* In<sub>2</sub>GaAlP<sub>4</sub> in I-4, tetragonal: DFT (LDA) volume 22.2 Å³ per atom
* Ta2VCN2 in Pm: PET-OMAD-S (machine-learned potential) volume 10.7 Å³ per atom
* Hf<sub>3</sub>C<sub>2</sub>N in P-3m1, trigonal: DFT-PBEsol volume 12.0 Å³ per atom
* TaFeIr2 in I-4m2: MACE-MPA-0 (machine-learned potential) (remark: not the ground state) volume 14.7 Å³ per atom
* TaRu2Pt in I-4m2: DFT-r2SCAN volume 14.8 Å³ per atom
* AlBP<sub>2</sub> in P3m1, trigonal, uniaxially strained by +1% along [11-20]: PET-MAD-S 1.6 (machine-learned potential) volume 16.1 Å³ per atom
* BaAu<sub>2</sub>As<sub>2</sub> in P2<sub>1</sub>/m, monoclinic: DFT-r2SCAN volume 23.2 Å³ per atom
* CsRbNaAlH<sub>6</sub> in F-43m, cubic, +0.5% isotropic strain within the (001) plane: DFT (LDA) volume 13.9 Å³ per atom
* Ac<sub>4</sub>AsPH<sub>4</sub>Br<sub>2</sub> in C2/m, monoclinic: TM volume 22.1 Å³ per atom
* GeSi<sub>2</sub> in Imma, orthorhombic, uniaxially strained by -0.5% along [010]: DFT-PBEsol volume 20.8 Å³ per atom
* BaAuSn<sub>3</sub> in I4mm, tetragonal: vdW-DF3-opt2 volume 28.6 Å³ per atom [measured: volume 27.75 Å³/atom (293 K, diffraction)]
* chalcopyrite AgInSe2 in I-42d, -1.5% uniaxial strain along [110]: DFT-PBEsol volume 27.2 Å³ per atom [measured: unstrained AgInSe2 (I-42d): volume 27.00 Å³/atom (diffraction)]
* Ag<sub>2</sub>In<sub>2</sub>STe<sub>3</sub> in C2, monoclinic, at a pressure of 1.5 GPa: DFT-HSE06 volume 30.6 Å³ per atom
* HfV<sub>2</sub>InC in P4/mmm, tetragonal: r2SCAN+SOC volume 14.9 Å³ per atom
* beta-copper(I) tetraiodomercurate(II): DFT-HSE06 volume 34.4 Å³ per atom [measured: volume 32.45 Å³/atom (diffraction)]
* ZnHfN<sub>2</sub> in I-42d, tetragonal: WC volume 13.3 Å³ per atom
* MgZn<sub>4</sub>S<sub>5</sub> in I-4m2, tetragonal: PET-MAD-S 1.6 (machine-learned potential) volume 20.2 Å³ per atom
* GeSi3 in P2/m: PET-OMAD-S (machine-learned potential) volume 20.6 Å³ per atom
* Mn<sub>3</sub>Mo in Immm, orthorhombic: DFT-PBEsol volume 11.9 Å³ per atom
* BaCaBiH in P-6m2, hexagonal: DFT-PBEsol volume 28.3 Å³ per atom
* vacancy-ordered double perovskite cesium hafnium iodide: DFT (LDA) volume 39.6 Å³ per atom [measured: volume 43.46 Å³/atom (diffraction)]
* Cs2PdF6 in P-3m1: DFT-HSE06 volume 19.5 Å³ per atom [measured: Cs2PdF6 (Fm-3m): volume 20.25 Å³/atom (diffraction)]
* WAlO<sub>4</sub> in C2/m, monoclinic: DFT-HSE06 volume 9.8 Å³ per atom [measured: volume 9.78 Å³/atom (diffraction)]
* ScIn<sub>2</sub>AlN<sub>4</sub> in Amm2, orthorhombic, at a pressure of 4 GPa: PET-MAD-S 1.6 (machine-learned potential) volume 13.6 Å³ per atom